Computed values

AuGe4Ni4PdRh2 (#107), +0.8% biaxial strain in the (001) plane; PET-OMAD-S (machine-learned potential); wavenumber of the lowest-lying optical phonon at the Brillouin zone centre (negative if imaginary) 65.44 1/cm
CaS3 (Aea2); r²SCAN; electron band mass 0.75 m_0
Cu2InGaSe4 (I-4); r²SCAN; wavenumber of the lowest-lying optical phonon at the Brillouin zone centre (negative if imaginary) 60.52 1/cm
Ba3Ca4Sb4Sr (#38); PET-OMat-S (machine-learned potential); enthalpy of formation -0.92 eV atom⁻¹
Ag2ZnGa2 (P-3m1); r2SCAN+D3(BJ)-ATM+SOC; density of electronic states g(E) within roughly 0.2 eV on either side of the Fermi level 0.196 states/eV per atom
AgAuC2Ir2Lu4 (#139); MACE-MPA-0 (machine-learned potential); enthalpy of formation -0.66 eV atom⁻¹
Au2Ge3Mg2SiSr2 (#5); r2SCAN+SOC; density of electronic states g(E) within roughly 0.4 eV on either side of the Fermi level 0.228 states/eV per atom; mixing enthalpy with respect to I-4m2 SrMgAuSi2 and I-4m2 SrMgAuGe2 -2.257 meV/atom
CaF6W (#149), on the lattice of SrWF6; GGA-PBEsol; computed band gap 0.00 eV
B1 titanium carbide, +2% uniaxial strain along [111]; MEAM (force field) (remark: without LO-TO splitting); top zone-centre optical mode 700 1/cm
Tl2FBr (R-3m); GGA-PBEsol; elastic constant C13 26.03 GPa; elastic constant C33 33.00 GPa; elastic constant C44 16.46 GPa; isotropic Poisson ratio (VRH) 0.380; aggregate compressional wave velocity V_P 2.245 km/s; v_t (polycrystal) 0.988 km/s
silver gallium oxide (AgGaO2) (#122), +1.2% uniaxial strain along [110]; SevenNet-0 (machine-learned potential); elastic strain energy 0.430 meV/atom; axial stress under uniaxial loading (tensile positive) 0.814 GPa
AlBN2 (R3m), +1.6% uniaxial strain along [0001]; CHGNet 0.3.0 (machine-learned potential); elastic strain energy 2.550 meV/atom; axial stress under uniaxial loading (tensile positive) 6.521 GPa
Ga2GeMgN4 (#121); PET-OMat-S (machine-learned potential); elastic constant C44 136.0 GPa; isotropic Poisson ratio (VRH) 0.248; aggregate compressional wave velocity V_P 7.411 km/s; v_t (polycrystal) 4.291 km/s; θ_D^el 621.0 K
Cd2CsKPo2S (#8), +2.4% biaxial strain in the (001) plane; r2SCAN+rVV10; cell volume per atom 37.0 Å3/atom
Al3In3P2Sb4 (#156); HISS; computed lowest direct band-gap energy E_dir 0.486 eV
Mn4Mo (#87); MACE-MPA-0 (machine-learned potential) (remark: without LO-TO splitting); top zone-centre optical mode 197 1/cm
ZnSc2SnN4 (I-4); PET-MAD-S 1.6 (machine-learned potential) (remark: without LO-TO splitting); top zone-centre optical mode 627 1/cm
ZnTe (F-43m), +1% uniaxial strain along [111]; GGA-PBEsol; wavenumber of the lowest-lying optical phonon at the Brillouin zone centre (negative if imaginary) 178.1 1/cm; average κ_L at 300 K 21.48 W m⁻¹ K⁻¹; lattice thermal conductivity perpendicular to the c axis at 300 K 21.41 W m⁻¹ K⁻¹; lattice thermal conductivity κ_L along c at 300 K 21.62 W m⁻¹ K⁻¹; average κ_L at 300 K (isotopically pure) 22.61 W m⁻¹ K⁻¹; vs measured: unstrained ZnTe (F-43m): thermal conductivity = 18 W/(m K) (300 K), thermal conductivity = 13.21 W/(m K) (295 K, photopyroelectric diffusivity and effusivity)
Ba2HN2 (#15); r²SCAN (remark: without LO-TO splitting); top zone-centre optical mode 1309 1/cm
CdHgS2 (#122); r²SCAN; computed band gap 0.64 eV
tetragonal strontium molybdate; r²SCAN; cell volume per atom 14.6 Å3/atom; vs measured: volume = 14.64 Å³/atom (298 K, diffraction)
Mg5PdSn (#123); SG4 (remark: without LO-TO splitting); top zone-centre optical mode 293 1/cm
AgCu3K4 (#25); HSE; computed band gap 0.00 eV
AsBaGeRh2 (#107); HSE; density of electronic states g(E) within roughly 0.2 eV on either side of the Fermi level 0.323 states/eV per atom; G_H 45.56 GPa; Hill Young's modulus E_H 114.3 GPa; elastic constant C11 164.7 GPa; elastic constant C12 59.10 GPa; elastic constant C13 49.57 GPa